Compound  Space group  Case  observed  Functional  Volume [Å³ per atom]
PbSnCa₄O₈  P2/m  ε_biax = -2% in the (100) plane  -  GGA-PBE  14
AlNbO4  P-4m2  at 6 GPa  -  GGA-PBE  10
MnCo4Ni3  P-4m2  +0.8% biaxial strain in the (100) plane  -  PET-OMat-S (machine-learned potential)  11
CrRb₃Br₆  I4/mmm  under 2 GPa pressure  -  MACE-MPA-0 (machine-learned potential)  37
ZrTi₂CN₂  I4/mmm  ε_biax = -3% in the (110) plane  -  r²SCAN  10
HgCd₅S₆  Cm  ε_biax = +1% in the (001) plane  -  Stillinger-Weber (force field)  25
rock-salt PbSe  Fm-3m  -  volume = 28.67 Å³/atom (298 K, diffraction)  RPBE  31
Zn₂MgSeTe₂  Imm2  ε_biax = -2.4% in the (001) plane  -  GGA-PBEsol  27
ordered Si₀.₁₂₅Ge₀.₈₇₅  P3m1  -  -  GGA-PBEsol  23
RhCu  P-6m2  -  -  r²SCAN+rVV10  13
B2 FeRh  Pm-3m  -  volume = 13.41 Å³/atom (diffraction)  GGA-PBE  14
HfSiC₂  P6₃mc  -  -  SevenNet-0 (machine-learned potential)  13
WBa₃S₆  Fm-3m  under 1.5 GPa pressure  -  GGA-PBE  28
Al₂Ga₄N₅P  P3m1  -  -  PET-OMAD-S (machine-learned potential)  12
ZnSn₅O₆  Pmm2  ε_[010] = +2%, uniaxial  -  PET-OMat-S+D3(BJ) (machine-learned potential)  17
alpha-Fe  -  -  volume = 11.73 Å³/atom (diffraction)  optB86b-vdW  11
PbHgCu₂Te₄  I-42m  -  -  AM05  31
SiO2  C2/c  -  volume = 17.22 Å³/atom (diffraction)  MACE-MPA-0 (machine-learned potential)  16
La2YAl3O9  Cmmm  -1.6% biaxial strain in the (001) plane  -  GGA-PBE  11
VO₂  I4/m  opposite spins on successive (001) layers  VO2 (P21/c): volume = 9.84 Å³/atom (diffraction)  GGA-PBE  12
Pd  I4/mmm  -  Pd (Fm-3m): volume = 14.71 Å³/atom (diffraction)  GGA-PBEsol  15
CdPt₂Ca  Fm-3m  -  -  GGA-PBEsol  18
In₂Sr  P6₃/mmc  ε_[1-100] = -1%, uniaxial  -  GGA-PBE  30
wurtzite ZnSe  P6₃mc  -  volume = 22.39 Å³/atom (diffraction)  MACE-MPA-0 (machine-learned potential)  24
hcp Cu  -  ε_[11-20] = +1%, uniaxial  unstrained Cu (Fm-3m): volume = 11.50 Å³/atom (diffraction)  MACE-MPA-0 (machine-learned potential)  12
Sn₄Cu  Ccce  ε_[010] = -3%, uniaxial  -  CHGNet 0.3.0 (machine-learned potential)  25
Zn₂As₃I  C2/c  ε_[010] = -1.5%, uniaxial  -  PBE+D3  24
TiZrBa₂O₆  P4/mmm  -  -  PET-OMAD-S+D3(BJ) (machine-learned potential)  13
CrVCdO₄  Cmcm  -  -  PBE+U  14
Rh  -  -  volume = 13.75 Å³/atom (diffraction)  GGA-PBEsol  14
ReWTaAsP₂  Cm  -  -  MACE-MPA-0 (machine-learned potential)  15
FeW  Cmmm  ε_[001] = +2%, uniaxial  -  GGA-PBEsol  13